TiNb$_{15}$ intermetallic (Pm$\bar{3}$m)
functional: vdW-DF-cx
theoretical electronic band gap: 0.00 eV

ZnSnO$_3$ (zinc tin oxide) (R32)
functional: r2SCAN+rVV10
theoretical electronic band gap: 1.88 eV
experiment: ZnSnO3 (R-3): optical gap = 3.7 eV (at an unstated temperature, by optical absorption)

ScAl$_4$N$_5$ (scandium aluminum nitride) (Immm), (001) biaxial strain, ε$_∥$ = -3.6%, ε$_⊥$ = 0
functional: GGA-PBEsol
theoretical electronic band gap: 1.36 eV
experiment: Al0.8Sc0.2N (alloy, P63mc): band gap = 5.0 eV (film, absorption edge from spectroscopic ellipsometry)

CuSb (copper antimonide) (P2$_1$/m), under 8 GPa pressure
functional: HSE
theoretical electronic band gap: 0.00 eV

In$_5$Ga$_3$Se$_7$S (P3m1)
functional: HSE12s
theoretical electronic band gap: 1.38 eV

LuAlB$_2$O$_6$ (R$\bar{3}$)
functional: TASK
theoretical electronic band gap: 7.64 eV

Au$_2$AlGaS$_4$ (gold aluminum gallium sulfide) (I222)
functional: r2SCAN0
theoretical electronic band gap: 2.85 eV

BiSeCl (P21/m)
functional: MVS
theoretical electronic band gap: 1.84 eV

TiBr$_2$Cl (Amm2), (100) plane strained biaxially by +0.5%
functional: HSE06+D3
theoretical electronic band gap: 1.71 eV

BaVH6 (R-3)
functional: optB88-vdW+SOC
theoretical electronic band gap: 0.00 eV

wurtzite-stannite Ag$_2$HgGeS$_4$
functional: HSE
theoretical electronic band gap: 1.40 eV

IrNiSi (iridium nickel silicide) (P4/nmm)
functional: optB88-vdW
theoretical electronic band gap: 0.00 eV

HfTi2Si3 (C2/c)
functional: HSE12s+SOC
theoretical electronic band gap: 0.00 eV

N-Nb2O5 (C2/m), -1% biaxial strain in the (001) plane
functional: HSE
theoretical electronic band gap: 3.27 eV
experiment: unstrained Nb2O5 (amorphous): band gap = 3.4 eV

PbCdTe$_2$ (lead cadmium telluride) (P3m1)
functional: HSE06@PBE
theoretical electronic band gap: 1.22 eV

Nb11V (Cmmm)
functional: HSE12s
remark: doubtful: it relaxed to a cell whose proportions differ from the given one's by over 8%
theoretical electronic band gap: 0.00 eV